Simulation summary

Formula	Symmetry	Case	Method	Result	measured
ordered Mg0.5Cd0.5F2	Cmmm	-	HSE06@PBE	computed bandgap energy 6.27 eV	-
Si2CGe	Pmn2_1	+1.2% [001]/[010] shear strain	DFT (PBEsol)	mean nearest-neighbor separation 2.016 Å; distance from silicon to the closest atom in its first coordination shell 1.906 Å; longest Si–neighbour distance in the first coordination sphere 1.982 Å	-
MnCo	P-6m2	uniaxial [0001] strain of -1.5%	PET-MAD-S 1.6 (machine-learned potential)	strain energy 2.925 meV atom⁻¹; stress along the uniaxial loading direction (positive for tension) -6.144 GPa	-
rock-salt CsF	Fm-3m	+3% biaxial strain in the (001) plane	rev-vdW-DF2	strain energy 7.994 meV atom⁻¹; average of the two in-plane principal stresses (tension taken as positive) 1.415 GPa	-
TiO2(B)	C2/m	+1.2% uniaxial strain along [010]	DFT (PBE)	hole effective mass m_h* harmonically averaged over directions 3.623 m0; strain energy 1.142 meV atom⁻¹; stress along the uniaxial loading direction (positive for tension) 2.667 GPa	unstrained TiO2 (anatase, I41/amd): hole mass 0.8 m_e (298 K)
Rb2Pd3Se4	Fddd	+1% uniaxial strain along [010]	DFT (r2SCAN)	lattice parameter a 6.370 Å; unit-cell parameter b 11.28 Å; unit-cell parameter c 27.56 Å; mass density 5.409 g cm⁻³; mean nearest-neighbor separation 2.737 Å; distance from palladium to the closest atom in its first coordination shell 2.467 Å	Rb2Pd3Se4 (orthorhombic Fddd, layered kagome): a = 11.075, b = 27.094, c = 6.355 Å (powder XRD, on the paper's own axes)
Hf2TiSe6	Immm	-	DFT (PBE)	mass density 7.150 g cm⁻³; mean nearest-neighbor separation 2.737 Å; lattice parameter a 4.858 Å; unit-cell parameter b 6.573 Å; unit-cell parameter c 12.78 Å; average distance from the Se site to its 10 nearest neighbors 3.079 Å	-
Li2RhIn	F-43m	-	PET-MAD-S 1.6 (machine-learned potential)	E_f -0.42 eV per atom	-